Calculated properties

Ca3CoMnO6 in R-3c / r2SCAN meta-GGA / lattice parameter a 9.107 angstrom / length of lattice vector c 10.48 angstrom [lab value: a = 9.131, c = 10.579 Å (powder, X-ray diffraction)]